Simulation summary

Crystal, Space group, System, Functional, Result, measured
monoclinic BiSb3SeTe5, Pm, on the lattice of InSb3SeTe5, HSE06+D3(BJ), "theoretical direct gap Eg,dir 0.149 eV", -
CsAuS2, P4/mbm, -, r²SCAN, "theoretical direct gap Eg,dir 1.715 eV", -
rhombohedral zinc silicon nitride (ZnSiN2), R3m, -, LDA, "theoretical direct gap Eg,dir 0.923 eV", -
trigonal MgCd3S2Te2, P3m1, -, HSE12s, "theoretical direct gap Eg,dir 1.030 eV; directionally averaged hole effective mass (harmonic mean) 0.360 m0", -
rhombohedral InAlN2, R-3m, "+1.6% biaxial strain in the (11-20) plane, other dimensions held", LDA, "theoretical direct gap Eg,dir 1.887 eV", "Al0.5In0.5N (alloy, wurtzite, P63mc): optical gap 2.56 eV (film, sputtered on sapphire, degenerate n-type 10^20-10^21 cm-3, Burstein-Moss shifted)"
tetragonal MgAl2Se4, I-42m, -1.5% biaxial strain in the (001) plane, LDA, "theoretical direct gap Eg,dir 2.153 eV", -
orthorhombic strontium hafnate (SrHfO3), Cmcm, +3% biaxial strain in the (001) plane, r²SCAN, "theoretical direct gap Eg,dir 3.665 eV", "SrHfO3 (Pnma): band gap 6.1 eV (film, spectroscopic ellipsometry)"
Li2TaBiO6, R3, -, DD-RSH-CAM, "theoretical direct gap Eg,dir 4.510 eV", -